We ran DFT (PBE) on the (110) surface of aluminium nitride (AlN) in F$\bar{4}$3m (9.3-Å-thick slab) and found that its calculated energy gap is 2.57 eV. As measured, bulk AlN (zincblende, F-43m) has a band gap of 5.4 eV (0 K).

When a nanosheet of ZrTiN$_2$Cl$_2$ in Pmm2 (1L nanosheet) is calculated with GLLB-SC, the calculated energy gap is 2.21 eV.

When the (100) surface of Co3Ag in I4/mmm (7.4 Å film) is calculated with PW91, the calculated energy gap is 0.00 eV.

We ran DFT-LDA on In4AlP5 in R3m and found that its calculated energy gap is 0.74 eV. Measurements on Al0.2In0.8P (P63mc) find a band gap of 1.8 eV (nanostructure, 300 K, broad cathodoluminescence peak assigned to the shell).

When BaSrSbVO$_6$ in F$\bar{4}$3m is calculated with DFT (PBEsol), the calculated energy gap is 0.00 eV.

We ran PBE0@PBE on a nanosheet of Hf$_3$ZrSe$_8$ in C2/m (2 monolayers) and found that its calculated energy gap is 1.95 eV.

We ran hybrid DFT (HSE06) on Ti$_3$CrN$_4$ in P4/mmm and found that its calculated energy gap is 0.00 eV.

We ran HSE06@PBE on elemental silicon-I and found that its calculated energy gap is 1.17 eV. Experimentally, it has a band gap of 1.11 eV (indirect).

We ran DFT (PBEsol) on the (100) surface of MoGaAs in I4mm (8.2-Å-thick slab) and found that its calculated energy gap is 0.00 eV.

When LiRhAl$_2$ in Fm$\bar{3}$m is calculated with DFT (PBE), the calculated energy gap is 0.00 eV.

When CuPt-ordered InGaP$_2$ in R3m is calculated with DFT (PBE), the calculated energy gap is 0.77 eV. In the lab, it shows a band gap of 1.85 eV (CuPt-ordered, 298 K, ordered alloy, smallest gap observed).

When a sheet of Sn4Se5S3 in Cm (1 layer) is calculated with HSE06@PBE, the calculated energy gap is 1.45 eV.